trirutile ZnTa₂O₆, iridium-on-zinc substitution (Ir_Zn), 1 in every 4 substituted / HSE (remark: doubtful) / substitutional energy 4.12 eV
ordered W₀.₅Mo₀.₅SeTe (Pmm2, orthorhombic), neutral tellurium vacancy (V_Te) (next to 3 Mo), vs. pure elements, 24 atoms/cell / SOGGA (remark: doubtful: it includes the strain energy of another functional's geometry) / defect formation energy 3.07 eV
ZrSiO₄ (I4₁/amd, tetragonal), tungsten-on-zirconium substitution (W_Zr), 1 in every 8 substituted / r2SCAN+rVV10 / calculated largest spacing between adjacent energy levels near the Fermi level 2.868 eV; vs expt.: undoped ZrSiO4 (body-centred tetragonal, I41/amd): band gap 6.5 eV (approximate)
HfS₂Cl₂, isolated sheet / GGA-PBEsol / ionization potential 6.10 eV
Y2PdAg (P4/mmm), neutral Pd vacancy, 32-atom cell, from the pure elements / MACE-MPA-0 (machine-learned potential) / defect formation energy 2.28 eV
La₄Ga₂Al(101̄1) surface (R3̄m, rhombohedral), d_slab = 13.3 Å / HSE / calculated bandgap 0.00 eV
YZnGa₂ (P4/mmm, tetragonal), lanthanum-on-yttrium substitution (La_Y), 1 in every 8 substituted / r2SCAN+SOC / DOS within ~0.4 eV of E_F 0.345 states/eV per atom
wurtzite-stannite Cu₂HgSiS₄, ruthenium-on-silicon substitution (Ru_Si), 1 in every 4 substituted / LDA (remark: doubtful: it includes the strain energy of another functional's geometry) / substitutional energy 2.16 eV
AsSe₂ (C2/m, monoclinic), isolated sheet, 1-layer slab / HSE06+D3 / calculated direct band gap 2.168 eV
MgLaAgSi₂(100) surface (I4̄m2, tetragonal), d_slab = 6.4 Å / r²SCAN (remark: doubtful) / DOS within ~0.2 eV of E_F 0.558 states/eV per atom
Ta₄Pt (I4/m, tetragonal), neutral platinum vacancy (V_Pt), tantalum-rich, 25 atoms/cell / HSE (remark: doubtful: it includes the strain energy of another functional's geometry) / defect formation energy 2.48 eV
BiNbO₄ (C2/c, monoclinic) / LDA / electron effective mass 1.07 m_0
Na₃BiO₄ (I4/mmm, tetragonal) / GGA-PBEsol (remark: doubtful: it relaxed to a cell whose proportions differ from the given one's by over 8%) / volume 13.0 Å³ per atom; vs expt.: Na3BiO4 (P2/c): volume 13.08 Å³/atom (diffraction)
RuFe₂Al₃ (P4/mmm, tetragonal), neutral ruthenium-on-aluminum antisite (Ru_Al) (8-fold site), 24-atom simulation cell / HSE12s / DOS within ~0.4 eV of E_F 0.287 states/eV per atom / degree of spin polarisation around E_F -19.04 % / total magnetic moment per cell 24.11 μ_B / highest spin magnetic moment among all atomic sites 3.019 μ_B
WSTe, isolated sheet / HSE / ionization potential 5.34 eV
ordered Mg₀.₂₅Hg₀.₂₅Zn₀.₅Te (R3m, rhombohedral), aluminum-on-zinc substitution (Al_Zn) (site 2 of 2), 1 in every 8 substituted / GGA-PBEsol (remark: doubtful) / calculated largest spacing between adjacent energy levels near the Fermi level 0.388 eV
SrCu2O3 (Cmmm), C substituting for O (6-fold site), 16.7% C / GGA-PBEsol / DOS within ~0.4 eV of E_F 0.488 states/eV per atom
delafossite AgInO₂, bismuth-on-silver substitution (Bi_Ag), 1 in every 7 substituted / GGA-PBEsol / substitutional energy 0.25 eV
YNbIr₂Sb₂ (Pmn2₁, orthorhombic) / r²SCAN / volume 21.5 Å³ per atom
VMoPt4Si6 (Pm), neutral Pt vacancy (site 1 of 4), 24-atom cell, from the pure elements / MACE-MPA-0 (machine-learned potential) / defect formation energy 2.15 eV
MoVC₂(101̄0) surface (P3̄m1, trigonal), d_slab = 9.9 Å / HLE17 / calculated bandgap 0.00 eV
LiSc2NbN4 (Fmm2), neutral Li vacancy, 32-atom cell, from the pure elements / PET-OMat-S (machine-learned potential) / defect formation energy 3.30 eV
ordered GaP₀.₂As₀.₈ (Imm2, orthorhombic) / SevenNet-0 (machine-learned potential) / elastic Debye temperature θ_D 280.3 K
cubic perovskite BaNbO₃, silicon-on-niobium substitution (Si_Nb), 1 in every 7 substituted / PBEsol+DMFT / largest long-lived d-shell local moment in the paramagnetic state 0.213 μ_B / max. instantaneous d moment 1.490 μ_B